DFT results

PBE run on In-Pb-Al compound InPb3Al8 in #164 finished: density of electronic states g(E) within roughly 0.4 eV on either side of the Fermi level = 0.475 states/eV per atom
PBE run on ordered ZnS0.5Se0.5 (11-20) surface in #156, slab thickness = 9.9 Å finished: surface energy per unit area = 0.29 J/m²
revPBE+D3(BJ) run on Ca12Bi2PSb3O3 in #42 finished: V/N = 24.5 A^3/atom
r2SCANh run on Al3Ga3As4Sb2 in Cm finished: calculated VBM–CBM gap = 1.58 eV
WC run on HfSSe in #11, ultrathin sheet, thickness of 2 layers (remark: doubtful: it includes the strain energy of another functional's geometry) finished: cleavage energy Ecl = 0.02 J/m²
r2SCAN run on rutile HfO2 (001) surface, slab thickness = 8.0 Å finished: calculated VBM–CBM gap = 3.80 eV; vs experiment: bulk HfO2 (monoclinic, P21/c): band gap = 5.7 eV
rSCAN run on ordered Zr0.5Ti0.5O2 in #13 (remark: doubtful: it includes the strain energy of another functional's geometry) finished: enthalpy of formation = -3.51 eV per atom; vs experiment: ZrTiO4 (Pbcn): formation enthalpy = -2024.1 kJ/mol (298 K)
WC run on orthorhombic NiGe in #62 (remark: doubtful: it includes the strain energy of another functional's geometry) finished: enthalpy of formation = -0.30 eV per atom
HSE06@PBE run on Mg2PCl (11-20) surface in #187, slab thickness = 9.0 Å finished: CBM depth below vacuum = 2.88 eV
PBEsol run on In3GaTe3Se in #71 finished: calculated VBM–CBM gap = 0.00 eV
LDA run on wurtzite CdSe (10-10) surface in #186, slab thickness = 14.8 Å finished: average nearest-neighbor distance ⟨dNN⟩ = 2.563 Å, distance between the top and bottom atomic planes of the slab = 12.72 Å, shortest interatomic distance d_min = 2.489 Å
TPSS run on alpha-GeS, ultrathin sheet, thickness of 3 layers finished: CBM depth below vacuum = 3.45 eV; vs experiment: GeS (Pnma): electron affinity = 4.11 eV (photoemission ionisation energy minus band gap)
PBE run on Ga5AlN6 (gallium aluminum nitride) in #8, neutral Al self-interstitial, 24 atoms per supercell finished: maximum displacement of a host atom from its unrelaxed position = 1.898 Å
LDA run on AlBN2 in Cm finished: CBM effective mass = 0.73 m0
LDA run on NbMnP (niobium manganese phosphide) in #62, (010) slab, slab thickness = 7.1 Å (remark: doubtful: it includes the strain energy of another functional's geometry) finished: surface energy per unit area = 3.24 J/m²
BLYP run on ordered Zr0.5Ti0.5Si in #26 (remark: doubtful: it includes the strain energy of another functional's geometry) finished: enthalpy of formation = -0.57 eV per atom
HSE06 run on MnNiP in P-62m finished: maximum atom-resolved spin moment = 3.572 μ_B
LAK run on Ga4Al4P5As3 in #8, P-site Sn (site 2 of 5), 1-in-10 replacement (remark: doubtful: the moment doesn't fit the electron count, so bands are partly filled on this k-mesh) finished: total magnetic moment per cell = 0.778 μ_B, maximum atom-resolved spin moment = 0.315 μ_B
PET-MAD-S 1.6 (machine-learned potential) run on Li2SnF6 in P-31m, (10-10) surface, 8.7 Å film finished: surface energy per unit area = 0.38 J/m²
SevenNet-0 (machine-learned potential) run on Cd3HgSTe3 in P3m1 finished: K0 = 35 GPa
LAK run on tetragonal BiOI in P4/nmm, sheet, 3 layers finished: CBM depth below vacuum = 4.50 eV
PBE run on ε-Ti2N (001) surface in #136, slab thickness = 4.6 Å finished: density of electronic states g(E) within roughly 0.2 eV on either side of the Fermi level = 1.073 states/eV per atom
MACE-MPA-0+D3(BJ) (machine-learned potential) run on Sn3Ge3N8 in R-3m, neutral Ge-on-Sn antisite, 28-atom cell, from the pure elements finished: energy of formation = -0.28 eV
PBE run on ordered W0.5Mo0.5Si2 (100) surface in #12, slab thickness = 7.9 Å finished: average nearest-neighbor distance ⟨dNN⟩ = 2.551 Å, distance between the top and bottom atomic planes of the slab = 6.354 Å, shortest interatomic distance d_min = 2.541 Å